DFT results

SnSiO4 (C2) by PBE -> minimum distance from O to its nearest neighbors 1.626 Å, maximum distance from O to its first-shell neighbors 1.979 Å
RbOs2O6 (Fd-3m) by PBEsol -> density of electronic states g(E) within roughly 0.4 eV on either side of the Fermi level 0.612 states/eV per atom
hafnium monosilicide (Cmmm, no. 65) by PBEsol -> mean atomic volume 17.1 Å3/atom [experimental value: HfSi (Pnma): volume = 16.97 Å³/atom (diffraction)]
GdYbAl2O6 (P-3m1), at 10 GPa by PBEsol -> a-axis length 3.373 Å, unit-cell edge length c 11.25 Å, density 7.196 g/cc, mean NN distance 1.900 Å, minimum distance from Al to its nearest neighbors 1.781 Å, maximum distance from Al to its first-shell neighbors 1.947 Å
YAlO3 (R32), +2% biaxial strain in the (0001) plane by PBEsol -> theoretical electronic band gap 3.80 eV
MoFe2B4 (Immm, no. 71), under uniaxial strain of -1% in the [010] direction by PBEsol -> magnetization M 0.20 μB/atom
HfSnO4 (I41/a, no. 88) by PBEsol -> energy difference ΔE with respect to the R-3m phase -79.86 meV/atom
MgZnO2 (R3m, no. 160), biaxially strained by +2% in the (0001) plane by PBE -> mean atomic volume 12.6 Å3/atom
CoZrP2 (P4/nmm) by revPBE -> density of electronic states g(E) within roughly 0.2 eV on either side of the Fermi level 0.632 states/eV per atom
fcc copper by r2SCAN -> mean atomic volume 11.4 Å3/atom [experimental value: volume = 11.81 Å³/atom (diffraction)]
Sn8S3Se3Te2 (Pm, no. 6) by rev-vdW-DF2 -> density 5.735 g/cc, mean NN distance 2.749 Å, a-axis length 4.573 Å, unit-cell parameter b 4.197 Å, unit-cell edge length c 23.20 Å, β angle of the conventional unit cell 90.05 °
Cs4HgCdTe2 (R-3m), +1% biaxial strain in the (0001) plane by PBE -> E_strain 0.573 meV/atom, average in-plane stress (tensile positive) 0.232 GPa
NiAu (R-3m, no. 166), biaxially strained by -2% in the (0001) plane by MACE-MPA-0 (machine-learned potential) -> mean atomic volume 14.4 Å3/atom
CaMg2I6, atomically thin sheet by HSE06 -> CBM depth below vacuum 2.39 eV
lithium thiogallate (Cm, no. 8) by revPBE (remark: doubtful: it includes the strain energy of another functional's geometry) -> energy difference ΔE with respect to the Pmn21 ordered configuration 30.24 meV/atom
La3Sn4 (Cmcm, no. 63), under uniaxial strain of -1.5% in the [010] direction by PBE -> theoretical electronic band gap 0.00 eV
Mg2GeZnO4 (R3m, no. 160), in the unit cell of Mg2CdZnO4 by HSE03 -> theoretical direct gap E_g,dir 2.957 eV
Li2NiH4 (I4/mmm, no. 139), in the unit cell of Li2PdH4 by LDA -> conduction-band effective mass 0.41 m_e
Ti4Cr3N7 (C2/m, no. 12), in the unit cell of Zr4Cr3N7 by HSE03 (remark: doubtful: a reported test of magnetic order or of stability may not show what is said of it) -> magnetization M 0.48 μB/atom
ferroelectric orthorhombic hafnium oxide, under uniaxial strain of +1% in the [100] direction by PBE -> harmonic average of the effective mass of holes over crystal directions 1.957 m_e, E_strain 0.895 meV/atom, uniaxial stress σ (positive in tension) 2.771 GPa
Nb4SiCN2 (C2/m, no. 12) by PBE -> formation energy per atom -0.68 eV per atom
Ru8CuAl7 (I4/mmm) by r2SCAN -> formation energy per atom -0.58 eV per atom
K2PtC2 (P-3m1), +2% biaxial strain in the (0001) plane by PBE0 (remark: doubtful: it includes the strain energy of another functional's geometry) -> E_strain 3.321 meV/atom
Zn4HfSiO8 (I-4) by PBEsol -> theoretical direct gap E_g,dir 2.466 eV